Computed values

Measurements on LiGaI3 (P21/m) find a volume of 34.32 Å³/atom (diffraction). At the r2SCAN+rVV10 level, monoclinic LiGaI₃ (P2₁/m) shows an atomic volume of 33.6 Å^3/atom. As measured, GdMgPd (P-62m) has a volume of 21.88 Å³/atom (diffraction). According to DFT (r2SCAN), hexagonal GdMgPd (P6̄2m) has an atomic volume of 22.0 Å^3/atom. According to r2SCAN+rVV10, cubic Ti₂C has an atomic volume of 13.2 Å^3/atom. As measured, CdIn2Te4 (I-4) has a volume of 34.10 Å³/atom (diffraction). According to r2SCAN+rVV10, defect chalcopyrite CdIn₂Te₄ (I4̄) has an atomic volume of 35.3 Å^3/atom. According to DFT (r2SCAN), monoclinic ScIrO₄ (P2/c) has an atomic volume of 11.3 Å^3/atom. At the DFT (r2SCAN) level, orthorhombic Y₂Rh₂Al (Immm) shows an atomic volume of 20.1 Å^3/atom. At the DFT (r2SCAN) level, monoclinic Th₅PSe₄ (C2/m) shows an atomic volume of 26.1 Å^3/atom. According to DFT (r2SCAN), triclinic Ni₃ZnSi₂ (P1) has an atomic volume of 11.3 Å^3/atom. According to DFT (r2SCAN), LaNiP (P63/mmc) has an atomic volume of 19.2 Å^3/atom. According to DFT (r2SCAN), rhombohedral ZnHfF₆ (R3̄) has an atomic volume of 14.5 Å^3/atom. At the r2SCAN+rVV10 level, trigonal SrCd₂Cl₆ (P3̄1m) shows an atomic volume of 27.0 Å^3/atom. At the r2SCANh level, NaLa12Ag3Ge4S28 (P3) shows an atomic volume of 23.2 Å^3/atom.